We ran DFT (PBEsol) on AgAl in P$\bar{6}$m2 and found that its atomic volume is 16 Å^3/atom. In the lab, AgAl (R-3m) shows a volume of 17.18 Å³/atom (diffraction).
We ran r²SCAN+D4 on a two-dimensional crystal of LuTlAsCl and found that its mean in-plane stiffness (2D Young's modulus) is 55.54 N/m.
We ran DFT (PBE) on HfO$_2$ in Pca2$_1$ (+1.6% uniaxial strain along [100]) and found that its calculated minimum direct band gap is 4.715 eV. In experiments on unstrained HfO2 (monoclinic, P21/c), the smallest direct gap is 5.61 eV (powder, 300 K, diffuse reflectance).
We ran DFT (PBE) on tausonite (SrTiO$_3$) (+2% uniaxial strain along [001], other dimensions held) and found that its softest optical mode frequency at q = 0 (negative if unstable) is -213.0 cm^-1.
When KYHf$_2$O$_6$ in I$\bar{4}$2m is calculated with AM05, the calculated band gap is 4.0 eV.
When IrCu$_3$N in Pm$\bar{3}$m is calculated with DFT (PBEsol), the density of states within about 0.2 eV of the Fermi energy is 0.729 states/eV per atom.
We ran AM05 on CdMnO$_2$ in R$\bar{3}$m (+1.2% biaxial strain in the (0001) plane) and found that its net spin moment is 1.2 Bohr magnetons per atom.
We ran r²SCAN+rVV10 on InBN$_2$ in P$\bar{6}$m2 (on the lattice of GaBN2) and found that its density of states within about 0.2 eV of the Fermi energy is 0.190 states/eV per atom and its avg. Fermi velocity v$_F$ is 4.004 10⁵ m/s.
When Sc$_3$InGa$_2$N$_6$ in Cm (-1.5% biaxial strain in the (001) plane) is calculated with DFT (PBEsol), the effective mass of electrons is 0.44 mₑ.
We ran vdW-DF-cx on Pb$_2$HfZrO$_6$ in R3m (+1.2% biaxial strain in the (11-20) plane) and found that its calculated band gap is 3.0 eV.
When Cu2Ag5In3 in Pm (-3% biaxial strain in the (001) plane) is calculated with DFT-LDA, the density of states within about 0.2 eV of the Fermi energy is 0.337 states/eV per atom.
We ran DFT-LDA on CaMgFeH$_6$ in F$\bar{4}$3m and found that its low-frequency dielectric constant is 15.
We ran r2SCAN meta-GGA on Cu$_3$Al in P6$_3$/mmc and found that its E$_f$ is -0.2 eV per atom. Experiment gives Cu3Al (phase not stated) a formation enthalpy of -16.8 kcal/mol (298 K).
We ran DFT-LDA on CoPdGe$_2$ in P2$_1$ and found that its atomic volume is 14 Å^3/atom.
We ran PET-OMat-S (machine-learned potential) on Cd$_2$SeTe in R3m and found that its elastic constant C$_{44}$ is 11.85 GPa.
When LiMg6MnO8 in P4/mmm (+1% biaxial strain in the (100) plane) is calculated with DFT (PBEsol) (remark: doubtful: the average over energy may be far from the value at the Fermi level itself, and can even change the other way), the degree of spin polarisation around E$_F$ is 51.48 %.